First-principles data

compound & space group & case & theory & result & measured \\
\hline
BiSbTe3 & R3m & +1.5% uniaxial strain along [1-100] & PBE+D3(BJ) & lattice parameter a 4.375 Å; cell parameter along the c axis 29.85 Å; D_calc 7.250 g/cm³; mean NN distance 3.066 Å; minimum first-shell coordination distance d_min of Sb 3.015 Å; distance from antimony to the furthest atom in its first coordination sphere 3.170 Å & - \\
Ca₆SnGeO₂ & P4/mmm & - & PBEsol & lattice parameter a 6.681 Å; cell parameter along the c axis 4.717 Å; D_calc 3.658 g/cm³; mean NN distance 2.554 Å; minimum first-shell coordination distance d_min of Ge 3.314 Å; distance from germanium to the furthest atom in its first coordination sphere 3.340 Å & - \\
Ge₃Si₅ & Cm & +1.5% [100] uniaxial strain & PBEsol & lattice parameter a 13.12 Å; b lattice parameter 3.898 Å; cell parameter along the c axis 6.730 Å; D_calc 3.513 g/cm³; mean NN distance 2.382 Å; minimum first-shell coordination distance d_min of Si 2.373 Å & - \\
WReS₄ & P-6m2 & - & r²SCAN+D3(BJ) & lattice parameter a 3.200 Å; cell parameter along the c axis 12.16 Å; D_calc 7.674 g/cm³; mean NN distance 2.397 Å & - \\
K₂AuInI₆ & P4/mmm & P = 4 GPa & PBE & lattice parameter a 5.676 Å; cell parameter along the c axis 11.39 Å; D_calc 5.213 g/cm³; mean NN distance 3.033 Å; minimum first-shell coordination distance d_min of Au 2.838 Å; distance from gold to the furthest atom in its first coordination sphere 2.865 Å & - \\
KGeAsI₂ & P-6m2 & P = 1.5 GPa & PBE & lattice parameter a 4.478 Å; cell parameter along the c axis 10.17 Å; D_calc 4.140 g/cm³; mean NN distance 2.877 Å; mean radius of the first coordination shell around the iodine site 2.923 Å & - \\
LiBa3VO6 & R-3c & - & PBE+U & lattice parameter a 10.17 Å; cell parameter along the c axis 11.39 Å & - \\
Na₄Cr₃FeO₈ & C2 & - & PBE+U & lattice parameter a 11.34 Å; b lattice parameter 6.072 Å; cell parameter along the c axis 5.269 Å; lattice parameter β (conventional cell) 108.0 degrees & - \\
zinc telluride & P6₃mc & (0001) plane strained biaxially by -2% & PBEsol & lattice parameter a 4.205 Å; cell parameter along the c axis 21.32 Å; D_calc 5.887 g/cm³; mean NN distance 2.601 Å; minimum first-shell coordination distance d_min of Zn 2.600 Å; distance from zinc to the furthest atom in its first coordination sphere 2.628 Å & unstrained ZnTe (F-43m): density 5.636 g/cm³ (300 K) \\
cubic PbZrO3 & Pm-3m & started as Pm-3m & PBE & lattice parameter a 4.177 Å; D_calc 7.893 g/cm³; mean NN distance 2.262 Å; minimum distance from Pb to any other atom 2.954 Å & a = 4.16 Å (cubic perovskite, paraelectric, 523 K), density 7.9826 g/cm³ (cubic perovskite, 520 K, X-ray density from lattice constant) \\
rocksalt niobium carbide & Fm-3m & - & PBEsol & lattice parameter a 4.443 Å; D_calc 7.946 g/cm³; mean NN distance 2.221 Å; minimum first-shell coordination distance d_min of C 2.221 Å; distance from carbon to the furthest atom in its first coordination sphere 2.221 Å & a = 4.462 Å (cubic, X-ray diffraction), density 7.85 g/cm³ (face-centred cubic, theoretical density) \\
Sr₂HfRuO₆ & P4/mcc & (001) plane strained biaxially by +1.2% & PBE & lattice parameter a 5.752 Å; cell parameter along the c axis 8.110 Å; D_calc 6.818 g/cm³; mean NN distance 2.155 Å; minimum first-shell coordination distance d_min of Ru 2.025 Å; distance from ruthenium to the furthest atom in its first coordination sphere 2.028 Å & - \\
Tm2NiS4 & Fd-3m & - & PBE & lattice parameter a 10.75 Å & - \\
Pb₂HfNbO₆ & P4/mmm & - & PBEsol & lattice parameter a 5.761 Å; cell parameter along the c axis 4.075 Å; D_calc 9.599 g/cm³; mean NN distance 2.189 Å; minimum first-shell coordination distance d_min of Hf 2.038 Å; distance from hafnium to the furthest atom in its first coordination sphere 2.070 Å & - \\
Li4Cd2SnGeS8 & Pm & - & r2SCAN & lattice parameter a 6.467 Å; b lattice parameter 7.887 Å; cell parameter along the c axis 6.924 Å; D_calc 3.293 g/cm³; mean NN distance 2.363 Å; lattice parameter β (conventional cell) 90.25 degrees & - \\
TiNiSi₄ & Amm2 & - & r2SCAN & lattice parameter a 3.583 Å; b lattice parameter 3.534 Å; cell parameter along the c axis 12.55 Å; D_calc 4.576 g/cm³; mean NN distance 2.441 Å & - \\
In₂GaSb₃ & Cc & - & r2SCAN & lattice parameter a 13.56 Å; b lattice parameter 7.831 Å; cell parameter along the c axis 8.697 Å; D_calc 5.582 g/cm³; mean NN distance 2.714 Å; lattice parameter β (conventional cell) 121.1 degrees & - \\
HgSiO₃ & C2/m & P = 4 GPa & PBE & lattice parameter a 14.27 Å; b lattice parameter 2.813 Å; cell parameter along the c axis 5.948 Å; D_calc 7.870 g/cm³; mean NN distance 1.837 Å; minimum first-shell coordination distance d_min of Si 1.711 Å & - \\
MoSeO₄ & P2/m & P = 2.5 GPa & PBEsol & lattice parameter a 4.587 Å; b lattice parameter 3.228 Å; cell parameter along the c axis 4.590 Å; D_calc 5.838 g/cm³; mean NN distance 1.973 Å; minimum first-shell coordination distance d_min of Se 2.023 Å & - \\
TiPtP2F2 & P3m1 & at 1.5 GPa & rev-vdW-DF2 & lattice parameter a 3.282 Å; cell parameter along the c axis 10.38 Å; D_calc 5.882 g/cm³; mean NN distance 2.284 Å; average of the 6 shortest interatomic distances from the Ti site 2.293 Å & - \\
CdHgZn2S4 & Cm & -1.2% biaxial strain in the (010) plane & r2SCAN & lattice parameter a 14.72 Å; b lattice parameter 4.019 Å; cell parameter along the c axis 6.782 Å; D_calc 5.332 g/cm³; mean NN distance 2.374 Å; minimum first-shell coordination distance d_min of Hg 2.505 Å & - \\
Ti₂NbCN₂ & P-3m1 & - & PBEsol & lattice parameter a 3.025 Å; cell parameter along the c axis 7.501 Å; D_calc 6.386 g/cm³; mean NN distance 2.138 Å; minimum first-shell coordination distance d_min of C 2.132 Å; distance from carbon to the furthest atom in its first coordination sphere 2.132 Å & - \\
MnFe2Ni9 & P-3m1 & - & PBE & lattice parameter a 5.022 Å; cell parameter along the c axis 6.153 Å; D_calc 8.585 g/cm³; mean NN distance 2.499 Å; minimum first-shell coordination distance d_min of Fe 2.502 Å; distance from iron to the furthest atom in its first coordination sphere 2.511 Å & - \\
PbHgSSe & R3m & P = 1 GPa & rev-vdW-DF2 & lattice parameter a 4.227 Å; cell parameter along the c axis 24.30 Å; D_calc 6.872 g/cm³; mean NN distance 2.682 Å; minimum first-shell coordination distance d_min of Hg 2.541 Å; distance from mercury to the furthest atom in its first coordination sphere 2.782 Å & - \\
YScGaN₃ & P3m1 & - & PBE & lattice parameter a 3.268 Å; cell parameter along the c axis 7.777 Å; D_calc 5.670 g/cm³; mean NN distance 2.265 Å & - \\
RuPtP₂F₂ & P3m1 & P = 1.5 GPa & rev-vdW-DF2 & lattice parameter a 3.408 Å; cell parameter along the c axis 9.553 Å; D_calc 6.844 g/cm³; mean NN distance 2.283 Å & - \\
GeSi₄C₄Sn & Imm2 & - & PBE & lattice parameter a 3.128 Å; b lattice parameter 18.01 Å; cell parameter along the c axis 4.648 Å; D_calc 4.460 g/cm³; mean NN distance 1.991 Å; minimum first-shell coordination distance d_min of Si 1.878 Å & - \\
IrNiGeSi & Pm & (001) plane strained biaxially by -2.25% & PBEsol & lattice parameter a 5.265 Å; b lattice parameter 3.347 Å; cell parameter along the c axis 6.089 Å; D_calc 10.88 g/cm³; mean NN distance 2.340 Å; minimum first-shell coordination distance d_min of Ge 2.356 Å & - \\
InScAl₂O₆ & P2₁/c & (001) plane strained biaxially by -1% & PBE & lattice parameter a 8.426 Å; b lattice parameter 5.085 Å; cell parameter along the c axis 5.186 Å; D_calc 4.636 g/cm³; mean NN distance 1.849 Å; minimum first-shell coordination distance d_min of O 1.772 Å & - \\
Rb₂GeSe₃ & C2/m & (001) plane strained biaxially by -1.5% & PBEsol & lattice parameter a 13.72 Å; b lattice parameter 6.977 Å; cell parameter along the c axis 10.00 Å; D_calc 4.005 g/cm³; mean NN distance 2.691 Å; minimum first-shell coordination distance d_min of Ge 2.307 Å & Rb2GeSe3 (C2/m): a = 13.885, b = 7.133, c = 9.984 Å (X-ray diffraction, on the paper's own axes) \\
TiSiC₂ & P3m1 & - & PBE & lattice parameter a 3.197 Å; cell parameter along the c axis 16.01 Å; D_calc 3.514 g/cm³; mean NN distance 1.949 Å & - \\
TaNBr & P-3m1 & - & PBE+D3(BJ) & lattice parameter a 3.207 Å; cell parameter along the c axis 23.36 Å; D_calc 8.773 g/cm³; mean NN distance 2.333 Å & - \\